DFT results

DFT-r2SCAN run on ZnLi2O2 in I4/mmm, non-spin-polarized finished: formation energy per atom = -1.66 eV per atom
r²SCAN+rVV10 run on WICl in P1, no spin finished: mass density = 6.95 g/cm³, cohesion energy = 4.28 eV per atom
r²SCAN+rVV10 run on CrNaCs2I6 in P-3m1 finished: computed Eg = 1.38 eV
DFT-PBEsol run on InTh in Fd-3m finished: average volume per atom = 27.6 Å3/atom; vs observed: InTh (Pbcm): volume = 29.22 Å³/atom (diffraction)